Ba2Au4BiSb3 [P-4m2, tetragonal] was studied in r²SCAN+rVV10, where its volume equals 26.9 Å³/atom.
Pb8MnFe2F24 [P21/c, monoclinic] was studied in r²SCAN+U, where its volume equals 14.7 Å³/atom. When Pb8MnFe2F24 (P21/c) is measured, the volume is 14.78 Å³/atom (diffraction).
Within r²SCAN, CuCr4RhSe8 [F-43m] is found to have a volume of 20.2 Å³/atom.
Within r²SCAN, CoRuSe4 [P21/c, monoclinic] is found to have a volume of 17.5 Å³/atom.
Within r²SCAN+rVV10, SrEuAuSb [F-43m, cubic] is found to have a volume of 29.0 Å³/atom.
Au2GaBi [Pmmn, orthorhombic] was studied in r²SCAN, where its volume equals 22.2 Å³/atom.
Within r²SCAN, Sc5TiRu6 [Immm] is found to have a volume of 15.9 Å³/atom.
Within r²SCAN+rVV10, BaAg6Cl12 [R-3, rhombohedral] is found to have a volume of 23.7 Å³/atom.
Within r²SCAN, NaSrCdF6 [P312, trigonal] is found to have a volume of 16.1 Å³/atom.
CsMg3ZnP3 [Pmm2, orthorhombic] was studied in r²SCAN, where its volume equals 24.2 Å³/atom.
Within r²SCAN, CaPd6Al4 [P-6m2, hexagonal] is found to have a volume of 16.2 Å³/atom.
C16H14O4S [P-1, triclinic] was studied in r²SCAN+rVV10, where its volume equals 10.0 Å³/atom.